Calculations on Fe11Ga13O32 (P-1) with r2SCAN+U yield a theoretical density of 5.74 g/cm^3 and an energy relative to the most stable decomposition products of 16 meV per atom.
With r2SCAN+U, we obtain for LiNi3AlO5 (Cm, monoclinic) a shear elastic modulus of 112 GPa and an elastic modulus of 281 GPa.
Calculations on Li3TbTe3 (R-3) with r2SCAN+rVV10 yield a volume of 27.4 Å³ per atom.
With DFT-r2SCAN, we obtain for 3C-SiC (F-43m, cubic) a net spin moment of 0.00 Bohr magnetons per atom.
Calculations on L11 PdAg with DFT-r2SCAN yield a volume of 15.9 Å³ per atom.
With DFT-r2SCAN, we obtain for Ti3Pt (Pm-3n) (no spin) a bulk elastic modulus of 169 GPa.
Calculations on LiInSi2O6 clinopyroxene with r2SCAN+rVV10 yield a volume of 11.2 Å³ per atom. Experimentally, LiInSi2O6 (C2/c) has a volume of 11.19 Å³/atom (diffraction).
With DFT-r2SCAN, we obtain for the (110) surface of ZrSiO4 (I41/amd) a surface energy of 1.41 J m-2.
Calculations on the (0001) surface plane of ZrMn6GaGe5 (P-6m2, hexagonal) with DFT-r2SCAN yield a surface energy of 1.55 J m-2.
With DFT-r2SCAN, we obtain for PrTiN2 (R-3m, rhombohedral) a ΔHf of -1.51 eV/atom.
With DFT-r2SCAN, we obtain for NaSrBr3 (R-3) a calculated band gap of 5.16 eV.
With DFT-r2SCAN, we obtain for YScO2(O2) (Cm) a theoretical density of 4.67 g/cm^3, an energy relative to the most stable decomposition products of 76 meV per atom and a cohesive energy (E_coh) of 6.40 eV/atom.